Computed values

## In$_{6}$Ir (P4/mmm), -1% biaxial strain in the (001) plane
r²SCAN results
density of states within about 0.2 eV of the Fermi level: 0.465 states/eV per atom
energy relative to the unstrained cell: 0.780 meV/atom
mean in-plane stress, positive in tension: -0.694 GPa

## Se$_{6}$Si$_{2}$Ti (P$\bar{3}$1m)
MACE-MPA-0 (machine-learned potential) results
formation energy: -0.37 eV/atom

## InCdGaF6 (P312), +3.6% biaxial strain in the (0001) plane, other dimensions held
r²SCAN results
remark: without LO-TO splitting
highest zone-center phonon frequency: 487 cm-1

## CdCu$_{2}$Se$_{4}$Si (I$\bar{4}$2m)
PET-OMat-S+D3(BJ) (machine-learned potential) results
volume: 22.1 Å³/atom

## Al$_{3}$GaN$_{4}$ (P3m1)
LDA results
calculated smallest direct gap: 3.531 eV
experimental value: Al3GaN4 (alloy, P63mc): band gap 5.2 eV (film, doped, 295 K, photoluminescence)

## Ta3Nb3Mo2WMn3 (Imm2)
PBEsol results
longitudinal speed of sound in a polycrystal: 5.512 km/s
transverse speed of sound in a polycrystal: 2.859 km/s
elastic Debye temperature: 384.7 K

## monoclinic hafnia
r²SCAN+D3(BJ)-ATM results
remark: without LO-TO splitting
highest zone-center phonon frequency: 774 cm-1
experimental value: highest zone-centre phonon 773 cm⁻¹ (Raman scattering)

## SrZnCdF6 (P312)
LDA (VWN) results
remark: doubtful: it includes the strain energy of another functional's geometry
energy of mixing from SrZn2F6 and SrCd2F6 in the P-31m structure: 5.703 meV/atom

## 8H-silicon carbide
HISS results
calculated band gap: 3.18 eV
experimental value: band gap 2.86 eV (8H, indirect, exciton gap)

## NaLi2F3 (Immm)
HSE06 results
remark: doubtful
hole mass (harmonic mean over directions): 2.321 m_e

## AsBaH (R3m)
r²SCAN results
hole mass (harmonic mean over directions): 0.326 m_e

## Hg$_{2}$MgSe$_{6}$Zn$_{3}$ (P3m1)
PBEsol results
remark: doubtful
lattice thermal conductivity along the c axis at 300 K: 0.872 W/(m K)

## Mg$_{2}$O$_{6}$SiSn (R3)
vdW-DF2 results
volume: 10.6 Å³/atom

## AtBiS (P2$_{1}$/m), +4.5% uniaxial strain along [100], other dimensions held
rVV10 results
remark: without LO-TO splitting
highest zone-center phonon frequency: 230 cm-1

## C$_{4}$Mo$_{3}$Ti$_{4}$V (R3m)
PET-MAD-S 1.6 (machine-learned potential) results
remark: doubtful: the cell is unstable against strain in DFT
shear modulus (Hill average): 77.11 GPa
Young's modulus (Hill average): 204.6 GPa
elastic constant C11: 337.8 GPa
elastic constant C12: 141.2 GPa
elastic constant C13: 117.6 GPa
elastic constant C33: 343.8 GPa

## Be$_{2}$Cd$_{2}$HgS$_{6}$Zn (Cm)
GW (G₀W₀@r²SCAN) results
calculated smallest direct gap: 2.507 eV

## S$_{4}$Sc$_{2}$Ti (Cmmm)
PBEsol results
remark: without LO-TO splitting
highest zone-center phonon frequency: 375 cm-1

## C$_{2}$CaMgRh$_{2}$ (Fmmm)
SevenNet-l3i5 (machine-learned potential) results
volume: 14.8 Å³/atom

## lithium hexafluorotitanate (P$\bar{3}$1m), +1.12% shear strain between [0001] and [1-100]
PBEsol results
lowest optical phonon at the zone centre (negative if imaginary): 168.3 cm⁻¹
mean electronic relative permittivity: 2.580
long-wavelength refractive index (mean over directions): 1.606

## iron monoaluminide (Imma), +1% biaxial strain in the (001) plane
r²SCAN+rVV10 results
volume: 12.8 Å³/atom
experimental value: unstrained FeAl (Pm-3m): volume 12.32 Å³/atom (diffraction)

## S$_{2}$Sb$_{2}$Te (R$\bar{3}$m)
rev-vdW-DF2 results
shear modulus (Hill average): 22.37 GPa
Young's modulus (Hill average): 55.44 GPa
elastic constant C11: 82.52 GPa
elastic constant C12: 28.55 GPa
elastic constant C13: 20.95 GPa

## Hg$_{6}$S$_{2}$Se$_{3}$Te (P3m1)
r²SCAN+rVV10 results
formation energy: -0.20 eV/atom

## AlBGa$_{4}$Sb$_{6}$ (P3m1)
PBEsol results
elastic constant C44: 29.41 GPa
Poisson's ratio (Hill average): 0.259
Vickers hardness (empirical estimate): 4.916 GPa
longitudinal speed of sound in a polycrystal: 4.303 km/s
transverse speed of sound in a polycrystal: 2.454 km/s
elastic Debye temperature: 271.3 K

## O$_{4}$RhScZn (Imma)
r²SCAN results
hole mass (harmonic mean over directions): 1.873 m_e

## HfFeIrIn (F-43m), +1.2% biaxial strain in the (110) plane
AM05 results
density of states within about 0.2 eV of the Fermi level: 0.294 states/eV per atom
mean Fermi velocity: 2.347 10⁵ m/s

## AsB$_{3}$In$_{2}$P$_{4}$ (R3m)
r²SCAN results
remark: without LO-TO splitting
highest zone-center phonon frequency: 770 cm-1

## AlHg$_{3}$La (I4mm), +0.5% biaxial strain in the (001) plane
HSEsol results
calculated band gap: 0.00 eV

## Ag$_{2}$Au$_{4}$BaSrZn$_{4}$ (C2/m)
TM results
remark: doubtful: it includes the strain energy of another functional's geometry
formation energy: -0.31 eV/atom

## InIrRhTi (I$\bar{4}$m2)
r²SCAN results
resistivity from phonons at 300 K (in the basal plane): 56.98 μΩ cm
resistivity from phonons at 300 K (along c): 5.762 μΩ cm
electron-phonon coupling constant λ: 0.228
electrons' mean free path at 300 K: 14.51 nm

## BeCaHSb (P3m1)
r²SCAN results
static dielectric constant: 15.5

## TiPtCuAl (F-43m)
PBEsol results
bulk modulus: 180 GPa

## ilmenite-type zinc metastannate, +3.6% uniaxial strain along [0001]
HSE06 results
lattice constant a: 5.258 Å
lattice constant c: 14.63 Å
density: 6.603 g/cm³
mean distance to the nearest neighbour: 2.038 Å
shortest distance from O to its first shell of neighbours: 2.038 Å
longest distance from O to its first shell of neighbours: 2.354 Å
experimental value: unstrained ZnSnO3 (R-3): a = 5.284, c = 14.091 Å (powder, X-ray diffraction)